{"compound": "BeZnGe2As4", "space_group": "#82", "system": "uniaxial strain ε = -1% along [110]", "method": "r²SCAN", "theoretical Eg [eV]": 0.84}
{"compound": "CsAlC2S6", "space_group": "#148", "method": "HSE06", "theoretical Eg [eV]": 1.82}
{"compound": "ScAl2Ga2N5", "space_group": "#160", "method": "MN12-SX", "theoretical Eg [eV]": 3.72}
{"compound": "Si7C", "space_group": "Pmm2", "system": "-0.8% uniaxial strain along [100]", "method": "HSE03", "theoretical Eg [eV]": 0.00}
{"compound": "Ta2WTi2C5", "space_group": "#156", "method": "optPBE-vdW", "theoretical Eg [eV]": 0.00}
{"compound": "NaLiZnS2", "space_group": "P3m1", "measured": "NaLiZnS2 (alloy, P-3m1): band gap 3.41 eV (UV-Vis transmission)", "method": "HSE06", "theoretical Eg [eV]": 3.12}
{"compound": "Cu3In2", "space_group": "#164", "method": "MS1", "theoretical Eg [eV]": 0.00}
{"compound": "TlInCl3", "space_group": "#146", "system": "biaxially strained by -0.75% in the (0001) plane", "method": "DD-r2SCANH", "theoretical Eg [eV]": 3.55}
{"compound": "strontium magnesium tungstate", "space_group": "#2", "measured": "Sr2MgWO6 (I4/m): optical gap 3.6 eV (at room temperature, from the onset of optical absorption)", "method": "PBE0-1/3", "theoretical Eg [eV]": 5.99}
{"compound": "KRb3AuICl2", "space_group": "Pm", "method": "PBEsol", "theoretical Eg [eV]": 3.22}
{"compound": "MoAlB MAB phase", "measured": "band gap 0 eV (metallic, no gap)", "method": "PBEsol+DMFT", "theoretical Eg [eV]": 0.00}
{"compound": "In4NSb3", "space_group": "#156", "method": "HSE06", "theoretical Eg [eV]": 0.00}
{"compound": "PtPd2Li", "space_group": "P4/mmm", "method": "HSEsol", "theoretical Eg [eV]": 0.00}
{"compound": "ZnCd3Al4As4O4", "space_group": "P1", "method": "GW (G0W0@r2SCAN)", "theoretical Eg [eV]": 1.29}
{"compound": "Au2ZnGeTe2Se2", "space_group": "#1", "method": "B3LYP", "theoretical Eg [eV]": 2.19}
{"compound": "In2S2BrI", "space_group": "Cm", "method": "HSE06+D3", "theoretical Eg [eV]": 2.64}
{"compound": "Mg2CdO3", "space_group": "#164", "system": "at 4 gigapascals", "method": "LDA", "theoretical Eg [eV]": 2.32}
{"compound": "lanthanum sulfide chloride", "space_group": "#62", "method": "GW (G0W0@r2SCAN)", "theoretical Eg [eV]": 3.23}
{"compound": "Ag2Sn", "space_group": "#63", "method": "HSE06", "theoretical Eg [eV]": 0.00}
{"compound": "Mg2Cd2SSe3", "space_group": "P3m1", "system": "+2% biaxial strain in the (11-20) plane, other dimensions held", "method": "DD-r2SCANH", "theoretical Eg [eV]": 2.75}
{"compound": "YPt5", "space_group": "#216", "system": "constrained to the YAu5 lattice", "method": "PBEsol", "theoretical Eg [eV]": 0.00}
{"compound": "TiNi2Si2", "space_group": "#139", "system": "at 10 gigapascals", "method": "HSE06", "theoretical Eg [eV]": 0.00}
{"compound": "wurtzite indium nitride", "space_group": "#186", "system": "[1-100], [0001] shear strain component = +1.5%", "measured": "unstrained InN (wurtzite, P63mc): band gap 0.7 eV (298 K, approximate)", "method": "HSE06", "theoretical Eg [eV]": 0.72}
{"compound": "CsClF6", "space_group": "#148", "method": "HSE12", "theoretical Eg [eV]": 4.97}